DFT results

Task: estimate the HSE06 result for KMg2Zn2As3 [R-3m, no. 166].
Answer: calculated E_g 1.48 eV

Q: What does GGA-PBE give for KScSnS4 [P21/m, no. 11]?
A: The calculated minimum direct energy gap is 0.78 eV.

Task: estimate the GGA-PBE result for WIr3 [Pm-3m, no. 221].
Answer: mean atomic volume 14.8 Å³ per atom
Experiment gives WIr3 (P63/mmc) a volume of 14.35 Å³/atom (diffraction).

Q: What does PBEsol+DMFT at 600 K give for barium rhodate [Pm-3m, no. 221] (double counting: following, kelvin: 600)?
A: The DMFT magnetic-ion character of the band-edge states (lesser of the two edge values, 0 if there is no gap or a broad band defines it) is 0.0 %.

Task: estimate the the learned potential PET-MAD result for LiAlC [F-43m].
Answer: energy difference E(lowest other structure found) − E(crystal) -26 meV/atom

Task: estimate the r²SCAN+U result for Cr3TeBr7 [P3m1] (remark: the magnetic order is undecided).
Answer: highest magnetic moment on any atom 3.07 μ_B, saturation magnetic polarisation J_s 0.00 T and energy of the lowest non-ferromagnetic order relative to the ferromagnetic state 0.0 meV per magnetic atom

Task: estimate the HSE06, on r²SCAN's cells result for InNbF6 [R-3, no. 148].
Answer: HSE06 band gap pressure coefficient -327 meV per GPa and volume deformation potential a_V of the HSE06 gap 5.92 eV

Q: What does GGA-PBE give for CsCl-type TmAu [Pm-3m, no. 221] (remark: 4f moments left out)?
A: The net spin moment is 0.00 μB per atom.

Q: What does r²SCAN with spin-orbit coupling in second variation give for CrWF6 [C2/m, no. 12]?
A: The μ_orb of the most magnetic atom (r2SCAN) is -0.013 μ_B.

Task: estimate the r²SCAN+rVV10 result for CaLaAs [I4/mmm, no. 139].
Answer: crystallographic density D_x 5.07 g/cc, formation energy ΔE_cp relative to the most competing phases 62 meV/atom, atomisation energy per atom 4.33 eV atom⁻¹ and density of states at the Fermi level 0.44 per eV per atom

Task: estimate the r²SCAN result for LiFeSi [P21/m, no. 11].
Answer: mean atomic volume 13.6 Å³ per atom

Q: What does r²SCAN+rVV10 give for Cs3As11 [C2, no. 5]?
A: The net spin moment is 0.00 μB per atom.

Q: What does r²SCAN+rVV10 give for (C2H10N2)(Br2)Br2 [C2/m, no. 12]?
A: The formation energy is -0.37 eV atom⁻¹.

Q: What does r²SCAN give for EuWO2N [P4/mmm, no. 123]?
A: The shear modulus is 116 GPa and the elastic modulus (E) is 299 GPa.

Task: estimate the r²SCAN result for KYTe2 [R-3m, no. 166].
Answer: shear modulus 19 GPa and elastic modulus (E) 48 GPa

Task: estimate the r²SCAN+rVV10 result for TlAgMnTe2 [I-4m2].
Answer: mean atomic volume 28.2 Å³ per atom

Q: What does r²SCAN give for PdCr3O8 [C2/m, no. 12]?
A: The net spin moment is 0.17 μB per atom.

Task: estimate the r²SCAN result for Cs7(TeO3)2I3 [P-3, no. 147].
Answer: crystallographic density D_x 4.44 g/cc, formation energy ΔE_cp relative to the most competing phases -3 meV/atom and atomisation energy per atom 3.35 eV atom⁻¹

Q: What does r²SCAN give for MgIr3B2 [P6222]?
A: The net spin moment is 0.00 μB per atom.

Q: What does r²SCAN give for ZnHfN2 [P63mc, no. 186]?
A: The formation energy is -1.17 eV atom⁻¹.

Q: What does HSE06 give for Cs2YInCl6 [Fm-3m, no. 225]?
A: The calculated E_g is 4.14 eV.

Task: estimate the r²SCAN+rVV10 result for CsCl-type cesium fluoride [Pm-3m, no. 221].
Answer: crystallographic density D_x 5.42 g/cc, formation energy ΔE_cp relative to the most competing phases 50 meV/atom and atomisation energy per atom 3.70 eV atom⁻¹
When CsF (Fm-3m) is measured, the density is 4.64 g/cm³ (single crystal) and the cohesive energy is 3.56 eV per atom.

Task: estimate the r²SCAN result for Sc2FeSi2 [Immm, no. 71].
Answer: net spin moment 0.00 μB per atom

Q: What does r²SCAN+rVV10 give for Rb3CaY3Se7 [R3m, no. 160]?
A: The net spin moment is 0.00 μB per atom.